{"formula": "CaNbO3", "sg": "Pm-3m", "case": "at 20 GPa", "xc": "PET-MAD-S 1.6 (machine-learned potential)", "remark": "without LO-TO splitting", "highest zone-center phonon frequency [cm⁻¹]": 851}
{"formula": "In2ScAlN4", "sg": "I-42m", "xc": "vdW-DF-cx", "remark": "doubtful", "hole mass (harmonic mean over directions) [m_e]": 1.116}
{"formula": "RhRu5", "sg": "#164", "case": "+2.4% (0001) biaxial strain", "xc": "GGA-PBEsol", "density of states within about 0.4 eV of the Fermi level [states/eV per atom]": 0.969}
{"formula": "ordered ZnS0.75Se0.25", "sg": "#156", "xc": "GGA-PBEsol", "theoretical band gap [eV]": 1.56}
{"formula": "Si5CGe4", "sg": "#44", "case": "+1% (001) biaxial strain", "xc": "GGA-PBEsol", "energy relative to the unstrained cell [meV/atom]": 1.938, "mean in-plane stress, positive in tension [GPa]": 1.626}
{"formula": "V2Ti3C2N3", "sg": "#160", "xc": "PET-OMat-S (machine-learned potential)", "shear modulus (Hill average) [GPa]": 154.4, "Young's modulus (Hill average) [GPa]": 388.2, "elastic constant C11 [GPa]": 470.4, "elastic constant C12 [GPa]": 160.3, "elastic constant C13 [GPa]": 171.2, "elastic constant C33 [GPa]": 452.7}
{"formula": "SnTaS4", "sg": "#187", "xc": "SCAN", "density of states within about 0.2 eV of the Fermi level [states/eV per atom]": 0.441}
{"formula": "GeScInTe4", "sg": "Cmme", "xc": "PET-MAD-S 1.6 (machine-learned potential)", "volume [Å³ per atom]": 30.3}
{"formula": "cesium scandium double molybdate", "sg": "#164", "case": "under uniaxial strain of +0.5% in the [1-100] direction", "xc": "GGA-PBE", "lattice constant a [Å]": 5.900, "lattice constant c [Å]": 8.383, "density [g/cm³]": 3.282, "mean distance to the nearest neighbour [Å]": 1.932, "shortest distance from Sc to its first shell of neighbours [Å]": 2.104, "longest distance from Sc to its first shell of neighbours [Å]": 2.108}
{"formula": "InSc2YN4", "sg": "#166", "xc": "r²SCAN", "bulk modulus [GPa]": 192}
{"formula": "Zr2HfN3", "sg": "#164", "xc": "vdW-DF", "density of states within about 0.4 eV of the Fermi level [states/eV per atom]": 0.329}
{"formula": "tantalum(III) nitride", "sg": "#194", "case": "-1.5% (11-20) biaxial strain", "xc": "SevenNet-l3i5 (machine-learned potential)", "volume [Å³ per atom]": 10.6, "measured": "unstrained TaN (P63/mmc): volume = 9.89 Å³/atom (diffraction)"}
{"formula": "AuLuGe", "sg": "#186", "case": "under uniaxial strain of +0.75% in the [11-20] direction", "xc": "AM05", "remark": "doubtful", "density of states within about 0.2 eV of the Fermi level [states/eV per atom]": 0.144}
{"formula": "ZrO2", "sg": "P42/nmc", "case": "-2% uniaxial strain along [110]", "xc": "rigid-ion Morse (force field)", "remark": "doubtful", "volume [Å³ per atom]": 10.9, "measured": "unstrained ZrO2 (P42/nmc): volume = 11.13 Å³/atom (diffraction)"}
{"formula": "V2TiZrSi4", "sg": "#47", "xc": "PET-MAD-S 1.6 (machine-learned potential)", "bulk modulus [GPa]": 135}
{"formula": "Sn2ZrBa3O9", "sg": "#123", "case": "at 8 GPa", "xc": "GGA-PBEsol", "change in volume [%]": -4.535}
{"formula": "La3Ni2B2N3", "sg": "I4/mmm", "case": "-2.4% biaxial strain in the (001) plane", "xc": "r²SCAN", "lattice constant a [Å]": 3.667, "lattice constant c [Å]": 20.46, "density [g/cm³]": 7.216, "mean distance to the nearest neighbour [Å]": 2.042, "shortest distance from La to its first shell of neighbours [Å]": 2.583, "longest distance from La to its first shell of neighbours [Å]": 2.647, "measured": "unstrained La3Ni2B2N3 (tetragonal, I4/mmm): a = 3.729 Å, density = 6.942 g/cm³ (calculated from X-ray cell)"}
{"formula": "Fe3Co2Ni", "sg": "P4/mmm", "case": "+1.5% biaxial strain in the (001) plane", "xc": "PET-OMat-S (machine-learned potential)", "energy relative to the unstrained cell [meV/atom]": 1.937, "mean in-plane stress, positive in tension [GPa]": 2.043}
{"formula": "Ta2AgNaO6", "sg": "#146", "xc": "MACE-MPA-0 (machine-learned potential)", "lowest optical phonon at the zone centre (negative if imaginary) [cm⁻¹]": 42.02}
{"formula": "Al3AsSb2", "sg": "I-4m2", "xc": "PBEsol+D3(BJ)", "remark": "without LO-TO splitting", "highest zone-center phonon frequency [cm⁻¹]": 364}
{"formula": "niobium(II) oxide", "sg": "#221", "xc": "PET-OMat-S (machine-learned potential)", "bulk modulus [GPa]": 241}
{"formula": "PbHg3Se2Te2", "sg": "Cm", "xc": "GLLB-SC", "theoretical band gap [eV]": 0.72}
{"formula": "Co2PI", "sg": "#187", "xc": "PW91", "formation energy [eV per atom]": 0.05}
{"formula": "PbMgSe2", "sg": "#166", "xc": "DFT-LDA", "remark": "without LO-TO splitting", "highest zone-center phonon frequency [cm⁻¹]": 233}
{"formula": "FePdLiF6", "sg": "#163", "xc": "PBE+U", "volume [Å³ per atom]": 12.1}
{"formula": "Mo", "sg": "Im-3m", "xc": "GGA-PBEsol", "remark": "doubtful", "bulk modulus [GPa]": 281, "measured": "bulk modulus = 261 GPa (fiber)"}
{"formula": "NiY2O4", "sg": "I4/mmm", "xc": "GGA-PBEsol", "remark": "doubtful", "formation energy [eV per atom]": -2.67}
{"formula": "AlIn3N2Sb2", "sg": "#25", "xc": "PET-OMAD-S (machine-learned potential)", "volume [Å³ per atom]": 21.9}
{"formula": "Sn2ZrSr3O9", "sg": "#164", "xc": "GGA-PBE", "mean electron effective mass [electron masses]": 0.33}
{"formula": "Zr3Mo2AlN6", "sg": "P3m1", "xc": "r²SCAN", "density of states within about 0.4 eV of the Fermi level [states/eV per atom]": 0.341}
{"formula": "Rb3GaP2", "sg": "C2/c", "xc": "GGA-PBE", "mean distance from the Rb site to its first shell of neighbours [Å]": 3.505}
{"formula": "calcium subnitride", "sg": "#166", "xc": "GGA-PBE", "volume [Å³ per atom]": 24.1, "measured": "volume = 24.02 Å³/atom (298 K, diffraction)"}